DFT results

formula & space group & case & theory & remark & result & measured \\
\hline
TiHfSr3O7 & I4mm, no. 107 & +2% biaxial strain in the (110) plane & r2SCAN meta-GGA & - & out-of-plane strain normal to (110) -1.315 % & - \\
Al7PAs6 & R3, no. 146 & - & DFT (PBEsol) & - & elastic tensor component C13 39.25 GPa; elastic tensor component C33 144.3 GPa; elastic tensor component C44 35.70 GPa; Poisson's ratio (Voigt–Reuss–Hill average) 0.270; Vickers hardness H_V from an empirical formula 6.097 GPa; longitudinal sound speed in the polycrystalline material 6.022 km/s & - \\
AlCu & Pm-3m, no. 221 & - & DFT (PBE) & - & density of states within about 0.2 eV of the Fermi energy 0.349 states/eV per atom; average Fermi velocity 8.436 10⁵ m/s; direction-averaged Drude plasma frequency 7.692 eV; ρ × λ (directional average) 8.464 10⁻¹⁶ Ω m² & - \\
HfRbCsI6 & F-43m, no. 216 & - & DFT (PBE) & - & formation enthalpy -1.39 eV/atom & - \\
NiRuGe2 & P21, no. 4 & - & DFT (PBEsol) & doubtful & density of states within about 0.2 eV of the Fermi energy 0.194 states/eV per atom & - \\
W4S3Se5 & Pm, no. 6 & - & GFN1-xTB (tight binding) & doubtful & CBM effective mass 0.66 mₑ & - \\
TaAlO4 & C2/m, no. 12 & +1.5% biaxial strain in the (001) plane & DFT (PBEsol) & - & calculated lowest direct bandgap 4.275 eV & - \\
Pb2SSe & R-3m, no. 166 & +1.5% biaxial strain in the (0001) plane & DFT (PBEsol) & - & lowest optical-branch frequency at the BZ center (negative for an imaginary mode) 44.81 cm⁻¹ & - \\
InSc3N4 & Pm-3m, no. 221 & at 20 GPa & DFT-LDA & - & a 4.365 Å; theoretical density 6.105 g/cc; mean nearest-neighbor separation 2.182 Å; minimum first-shell coordination distance d_min of N 2.182 Å; longest N bond length in the first coordination shell 2.182 Å; (V − V_0)/V_0 -7.463 % & - \\
CeOs4P12 & Im-3 & - & DFT-LDA & - & average volume per atom 15.1 Å³ per atom & - \\
BaS2 & C2/c, no. 15 & - & HSE06@PBE & - & calculated energy band gap 2.56 eV & BaS2 (C2/c): optical gap 2.7 eV (give or take 0.1, taken as an indirect gap, at room temperature, from a Tauc plot of transmittance, on a polycrystalline film) \\
LaKNBr & R3m, no. 160 & +0.8% biaxial strain in the (11-20) plane & AM05 & - & strain energy E_s 0.767 meV/atom; avg. in-plane stress (+ = tension) 0.593 GPa & - \\
delafossite CoPdO2 & - & - & CHGNet 0.3.0 (machine-learned potential) & - & average volume per atom 10.8 Å³ per atom & - \\
Ga5InN6 & Cm & - & PET-MAD-S 1.6 (machine-learned potential) & - & formation enthalpy -0.55 eV/atom & - \\
rock-salt YbSe & - & +2% biaxial strain in the (001) plane & DFT (PBEsol) & doubtful & average volume per atom 25.2 Å³ per atom & unstrained YbSe (Fm-3m): volume 22.67 Å³/atom (diffraction) \\
BaPbZr2O6 & Amm2 & - & DFT (PBE) & doubtful & harmonic mean of the directional hole effective masses 1.661 mₑ & - \\
MgCd2ZnSe4 & Amm2 & - & PET-OMAD-S+D3(BJ) (machine-learned potential) & - & G_VRH 16.23 GPa; Young's modulus (Voigt–Reuss–Hill average) 44.42 GPa; Poisson's ratio (Voigt–Reuss–Hill average) 0.368; longitudinal sound speed in the polycrystalline material 3.880 km/s; S-wave velocity of the polycrystalline material 1.770 km/s; Debye characteristic temperature from elastic data 202.4 K & - \\
Al2PSb & R3m, no. 160 & -0.8% biaxial strain in the (0001) plane & DFT (PBEsol) & - & strain energy E_s 1.361 meV/atom; avg. in-plane stress (+ = tension) -1.113 GPa & - \\
Na5In3O4 & I4/mmm, no. 139 & - & PBE+D4 & - & formation enthalpy -0.91 eV/atom & - \\
GeSi3 & C2 & -4.5% biaxial strain in the (001) plane, other dimensions held & Tersoff (force field) & - & strain energy E_s 57.34 meV/atom; avg. in-plane stress (+ = tension) -10.21 GPa & - \\
CdSnO3 & R32 & - & MACE-MPA-0 (machine-learned potential) & without LO-TO splitting & highest Γ-point phonon frequency 600 cm⁻¹ & - \\
ZrCS & C2/m, no. 12 & -1% biaxial strain in the (001) plane & PET-OMat-S (machine-learned potential) & - & average volume per atom 14.9 Å³ per atom & - \\
Ge2BiSbS5 & R3m & - & r2SCAN+rVV10 & doubtful: it includes the strain energy of another functional's geometry & formation enthalpy -0.28 eV/atom & - \\
V3Pb & P63/mmc & on the lattice of V3Sn & r2SCAN meta-GGA & - & mean nearest-neighbor separation 2.572 Å; mean Pb-site bond distance (CN = 12) 2.852 Å & - \\
LaZnKH6 & P3m1, no. 156 & +4.5% shear strain between [0001] and [1-100] & GW (G0W0 from PBE) & - & calculated lowest direct bandgap 3.408 eV & - \\
ScAlN2 & Cm & -3% uniaxial strain along [001] & LAK & - & CBM effective mass 0.85 mₑ & - \\
Pt3Pd3GeSi2 & P-6, no. 174 & - & r2SCAN+rVV10 & - & density of states within about 0.2 eV of the Fermi energy 0.175 states/eV per atom & - \\
B4N3Sb & P3m1 & - & DFT (PBEsol) & - & average volume per atom 8.8 Å³ per atom & - \\
B2 MgAu & - & - & DFT (PBEsol) & - & average volume per atom 17.3 Å³ per atom & volume 17.31 Å³/atom (diffraction) \\
AlGaInSb3 & Imm2, no. 44 & +4.5% shear strain between [010] and [100] & PET-OMat-S (machine-learned potential) & without LO-TO splitting & highest Γ-point phonon frequency 304 cm⁻¹ & - \\
AlGa3P4 & Pmm2, no. 25 & +2.25% shear strain between [100] and [010] & PW91 & - & strain energy E_s 1.150 meV/atom; σ_shear 0.774 GPa & - \\
CrMnSTe & P3m1 & - & LAK & - & net spin moment 0.24 Bohr magnetons per atom & - \\